Within optB86b-vdW, SnTe₂ [No. 164] is found to have a volume of 31.1 Å³/atom.
Within r²SCAN, Mg₂AlB₆ [No. 191] is found to have a volume of 9.1 Å³/atom.
B3 BeSe was studied in r2SCAN+rVV10, where its volume equals 17.1 Å³/atom.
Within revTPSS, ThNBr [No. 129] is found to have a volume of 21.2 Å³/atom.
In experiments on NbH2 (Fm-3m), the volume is 7.92 Å³/atom (diffraction). Within r²SCAN, fluorite-type NbH2 [Fm-3m] is found to have a volume of 7.8 Å³/atom.
Within r2SCAN+U, KCu₃O₄ [No. 123] is found to have a volume of 14.4 Å³/atom.
Zn4GeO6 [I-42d] was studied in HSE, where its volume equals 12.7 Å³/atom.
Within r2SCANh, Zn₄Ta₂O₉ [No. 165] is found to have a volume of 10.9 Å³/atom.
Within r2SCAN+rVV10, Rb₂PrInCl₆ [No. 14] is found to have a volume of 33.3 Å³/atom.
Pb₂In₂S₅ [No. 12] was studied in r²SCAN, where its volume equals 25.5 Å³/atom.
HfNb₄N [No. 129] was studied in r²SCAN, where its volume equals 16.1 Å³/atom.
In the lab, Li3N (P6/mmm) shows a volume of 11.36 Å³/atom (diffraction). Li₃N [No. 225] was studied in r²SCAN, where its volume equals 7.7 Å³/atom.
Within r²SCAN, Pt₅P₅HS₅Cl₂ [No. 9] is found to have a volume of 20.7 Å³/atom.
Within r²SCAN, NaCu3Hf2O6 [C2/m] is found to have a volume of 13.5 Å³/atom.
In experiments on CaTiSiO5 (C2/c), the volume is 11.43 Å³/atom (diffraction). Within HSE06+D3, CaTiSiO5 [C2/c] is found to have a volume of 11.2 Å³/atom.
InSbSi2Te6 [R3] was studied in r2SCAN+rVV10, where its volume equals 31.7 Å³/atom.
Within r²SCAN, NbGe [Cmcm] is found to have a volume of 16.7 Å³/atom.
Within r²SCAN, CuB₆Se₂ [No. 15] is found to have a volume of 12.5 Å³/atom.
Within r2SCAN+rVV10, LaAl₂N₃ [No. 36] is found to have a volume of 13.1 Å³/atom.
Within HSE, Sn₂As₃P [No. 8] is found to have a volume of 27.7 Å³/atom.
LuScAl₂O₆ [No. 73] was studied in r²SCAN, where its volume equals 10.8 Å³/atom.
Within HSEsol, Zr2FeNiSb2 [I-42d] is found to have a volume of 18.2 Å³/atom.
Within r²SCAN, MnCo2Ni [Fm-3m] is found to have a volume of 11.4 Å³/atom.
CrTiO₃ [No. 148] was studied in r²SCAN, where its volume equals 10.1 Å³/atom.
Within r2SCAN+rVV10, MgZnAs₂ [No. 29] is found to have a volume of 20.7 Å³/atom.
HgZn₂ [No. 227] was studied in r2SCAN+rVV10, where its volume equals 16.9 Å³/atom.
Within r²SCAN, Sr₃Mg₂CdZn₃Sb₆ [No. 156] is found to have a volume of 28.9 Å³/atom.
Within r²SCAN, Ti₃NbC₂N₂ [No. 123] is found to have a volume of 10.1 Å³/atom.
Within r²SCAN, Y₄Si₃H₄Br₄F₁₀ [No. 2] is found to have a volume of 17.8 Å³/atom.
Within r2SCAN+D4, Ge₂Po₂Te₃ [No. 166] is found to have a volume of 31.2 Å³/atom.
Within r²SCAN, GaAlGeSiAs₂ [No. 31] is found to have a volume of 22.3 Å³/atom.
Within r²SCAN, CaW₆O₁₂ [No. 148] is found to have a volume of 12.6 Å³/atom.